Within r2SCAN meta-GGA, a (111) slab of VPt₃ (Pm3̄m) (film 6.8 angstroms in thickness) is found to have an electronic density of states near the Fermi level (within about 0.2 eV) of 1.135 states/eV per atom, a spin polarization near the Fermi level of 30.67 % and a largest on-site spin moment of 1.899 μ_B.
Within revPBE, a (101) slab of BaFe₂P₂ (I4/mmm) (film 14.5 angstroms in thickness) (remark: doubtful) is found to have an electronic density of states near the Fermi level (within about 0.2 eV) of 0.722 states/eV per atom.
Ca₂N (R3̄m) was studied in DFT (PBEsol), where its electronic density of states near the Fermi level (within about 0.2 eV) equals 0.299 states/eV per atom and its ⟨v_F⟩ equals 4.590 10⁵ m/s.
The (010) surface of TaWSi4 (Cmmm) (4.0 Å film) was studied in DFT (PBEsol), where its electronic density of states near the Fermi level (within about 0.2 eV) equals 1.083 states/eV per atom.
B27 FeB was studied in DFT (PBE), where its electronic density of states near the Fermi level (within about 0.2 eV) equals 0.796 states/eV per atom, its spin polarization near the Fermi level equals -69.89 % and its largest on-site spin moment equals 1.258 μ_B. Experimentally, it has an ordered moment of 1.1 μB (for Fe, 4 K, magnetisation).
A (010) slab of ordered Hf₀.₅Ti₀.₅Si (Pmc2₁) (film 10.3 angstroms in thickness) was studied in DFT (PBE), where its electronic density of states near the Fermi level (within about 0.2 eV) equals 0.700 states/eV per atom.
A (101̄0) slab of NiAs-type CrSb (film 3.5 angstroms in thickness) was studied in DFT (PBE), where its electronic density of states near the Fermi level (within about 0.2 eV) equals 0.977 states/eV per atom and its largest on-site spin moment equals 3.093 μ_B.
Within optB86b-vdW, Ge₂SiC (Pmn2₁) is found to have an electronic density of states near the Fermi level (within about 0.2 eV) of 0.241 states/eV per atom.
Within DFT (PBEsol), a (112̄0) slab of PtCoO₂ (R3̄m) (film 8.4 angstroms in thickness) is found to have an electronic density of states near the Fermi level (within about 0.2 eV) of 0.526 states/eV per atom.
Within DFT (PBE), a two-dimensional (2D) nanosheet of ordered Hf₀.₅Ti₀.₅SSe (Pm) (1L nanosheet) (remark: doubtful) is found to have an electronic density of states near the Fermi level (within about 0.2 eV) of 0.122 states/eV per atom.
A (110) slab of CsCl-type CaCd (film 8.0 angstroms in thickness) was studied in RPBE (remark: doubtful), where its electronic density of states near the Fermi level (within about 0.2 eV) equals 0.759 states/eV per atom.
Within DFT (PBE), a (001) slab of fcc Au (film 12.2 angstroms in thickness) is found to have an electronic density of states near the Fermi level (within about 0.2 eV) of 0.274 states/eV per atom.
Within DFT (PBE), a thin (112̄0)-oriented layer of TiN (~7 Å thick, outermost Ti replaced by Cr) is found to have an electronic density of states near the Fermi level (within about 0.2 eV) of 0.374 states/eV per atom, a spin polarization near the Fermi level of 29.52 % and a largest on-site spin moment of 1.407 μ_B.
A (112̄0) slab of HfMoCN (P3m1) (film 4.5 angstroms in thickness) was studied in DFT (PBEsol), where its electronic density of states near the Fermi level (within about 0.2 eV) equals 0.776 states/eV per atom.
Within DFT (PBE), a (100) slab of Ti₂CSi (Pmn2₁) (film 4.5 angstroms in thickness) is found to have an electronic density of states near the Fermi level (within about 0.2 eV) of 0.737 states/eV per atom.
Within r2SCAN+rVV10, a (010) slab of TiIrSi₂ (Pmc2₁) (film 14.0 angstroms in thickness) is found to have an electronic density of states near the Fermi level (within about 0.2 eV) of 0.571 states/eV per atom.